Computed values

SevenNet-l3i5 (machine-learned potential) gives manganese monoxide (MnO) (R3m) (remark: not the ground state) an atomic volume of 14 Å3/atom. In experiments on MnO (Fm-3m), the volume is 10.99 Å³/atom (diffraction).
r2SCAN+D3(BJ) predicts that SnAu2H8 (P-1) (-1.6% uniaxial strain along [100]) has an atomic volume of 11 Å3/atom.
PBEsol gives InGa6As5P2 (Imm2) an atomic volume of 23 Å3/atom.
LDA gives Mg2Ta3O8 (C2/m) an atomic volume of 11 Å3/atom.
r2SCAN0 gives BeRuSi (I4mm) an atomic volume of 11 Å3/atom.
r2SCAN+D3(BJ) predicts that BiAsTe3 (C2/m) has an atomic volume of 32 Å3/atom.
PET-OMat-S (machine-learned potential) gives Cd3Zn2STe4 (Cm) (at p = 2 GPa) an atomic volume of 30 Å3/atom.
PBEsol predicts that MgZnV2O6 (Amm2) (↑↑ spin arrangement) has an atomic volume of 14 Å3/atom.